Computed values

In₂NbO₈Sb (No. 8) / DFT-PBEsol / static dielectric constant 31
LaScIn2O6 (P-3m1) / MACE-MPA-0+D3(BJ) (machine-learned potential) (remark: without LO-TO splitting) / highest zone-center phonon 609 cm⁻¹
CdGePbS₄ (No. 82), +1.2% biaxial strain in the (001) plane / HSE06@PBE / calculated band gap 2.9 eV
CdCl₄Zn, 2D sheet / PET-OMat-S (machine-learned potential) (remark: without LO-TO splitting) / highest zone-center phonon 239 cm⁻¹
AgCrO₂ (No. 12) / DFT-PBE / mean distance from the Ag site to its 6 nearest neighbours 2.690 Å
SiGe (Pmna) / GFN1-xTB (tight binding) (remark: without LO-TO splitting) / highest zone-center phonon 438 cm⁻¹; vs observed: Si0.5Ge0.5 (diamond-type random alloy, Fd-3m): highest zone-centre phonon 490 cm⁻¹ (film, 300 K, Raman scattering)
cubic HfO₃Sr (No. 221) / PBEsol+U / calculated smallest direct gap 3.889 eV; vs observed: HfO3Sr (Pnma): band gap 6.1 eV (film, spectroscopic ellipsometry)
Au7Ag3Sn2Bi3 (P3m1), at 6 GPa / optB88-vdW / volume 22 Å³ per atom
Se (No. 55) / r²SCAN+D3(BJ) / density 5.345 g/cm³ / mean distance to the nearest neighbour 2.332 Å / lattice constant a 4.400 Å / lattice constant b 7.998 Å / lattice constant c 2.789 Å / shortest distance from Se to another atom 2.332 Å; vs observed: Se (phase not stated): density 4.8 g/cm³ (given as specific gravity)
N₅Ti₃Zr₂ (No. 12), +1.5% biaxial strain in the (001) plane, other dimensions held / DFT-PBE / mean distance to the nearest neighbour 2.157 Å / shortest distance from Ti to its first shell of neighbours 2.138 Å / longest distance from Ti to its first shell of neighbours 2.274 Å
SrAgSF (P4/nmm), -3.6% uniaxial strain along [001] / PBEsol+D3(BJ) / calculated band gap 1.5 eV
InS, 2D sheet, on the lattice of InSe / WC / lowest optical phonon at the zone centre (negative if imaginary) 39.87 cm⁻¹
CdCl₂, 2D sheet / PBE+U / electron affinity 4.2 eV
BaCaO₆Ti₂ (No. 123), P4/mmm order with 67% unlike pairs / LAK / calculated band gap 2.4 eV
NbO₆Pb₂Ti (No. 123) / DFT-PBE / magnetic moment 0.0 μB per atom
InAl3As2N2 (C2) / PET-OMAD-S+D3(BJ) (machine-learned potential) / bulk modulus 115 GPa
HORb (No. 63), -1% biaxial strain in the (001) plane / DFT-PBE / electron effective mass 0.47 electron masses
Ge₂SbScTe₅ (No. 156), +1.6% uniaxial strain along [1-100] / DFT-HSE06 / calculated smallest direct gap 0.622 eV
Ba2ZrMnO6 (P4/mmm) / DFT-HSE06 (remark: not the ground state) / largest spin moment on one atom 2.709 μB
GeSi₂ (No. 164), +1.2% uniaxial strain along [1-100] / GFN1-xTB (tight binding) / hole mass (harmonic mean over directions) 0.229 m_e / energy relative to the unstrained cell 1.114 meV/atom / uniaxial stress, positive in tension 1.327 GPa
N₃Ta₂Ti (No. 187), at 4 GPa / BLYP (remark: doubtful: the average over energy may be far from the value at the Fermi level itself, and can even change the other way) / density of states within about 0.2 eV of the Fermi level 0.474 states/eV per atom
alpha-cristobalite O₂Si, -0.5% uniaxial strain along [001] / Tersoff (force field) / energy relative to the unstrained cell 0.056 meV/atom / uniaxial stress, positive in tension -0.233 GPa
CdSe₂Sn (No. 123) / DFT-r2SCAN / lowest optical phonon at the zone centre (negative if imaginary) 39.10 cm⁻¹
Li3As (Fm-3m) / DFT-PBE / calculated smallest direct gap 2.351 eV
LiYTe2 (R3m) / WC / hole mass (harmonic mean over directions) 1.039 m_e
CNTi₂ (No. 25) / DFT-r2SCAN / density of states within about 0.2 eV of the Fermi level 0.646 states/eV per atom / mean Fermi velocity 2.518 10⁵ m/s
body-centered cubic Ag / optB88-vdW / volume 18 Å³ per atom; vs observed: Ag (Fm-3m): volume 17.05 Å³/atom (293 K, diffraction)
In4Se3S (P3m1) / GW (G₀W₀@PBE) / calculated band gap 1.1 eV
IMn₂P (No. 8), -1% uniaxial strain along [100] / SevenNet-0 (machine-learned potential) (remark: doubtful: it relaxed to a cell whose proportions differ from the given one's by over 8%) / volume 21 Å³ per atom
AsNb₃P₅Ta₃ (No. 8), -2.4% uniaxial strain along [001] / DFT-PBEsol / longest distance from Nb to its first shell of neighbours 2.577 Å / mean transverse strain 0.834 %
marcasite-type As₂Ru, +1.5% uniaxial strain along [010], other dimensions held / DFT-r2SCAN / hole mass (harmonic mean over directions) 0.294 m_e / energy relative to the unstrained cell 4.501 meV/atom / uniaxial stress, positive in tension 5.606 GPa
Sc2AlBi3 (P-6m2) / revPBE / density of states within about 0.2 eV of the Fermi level 0.383 states/eV per atom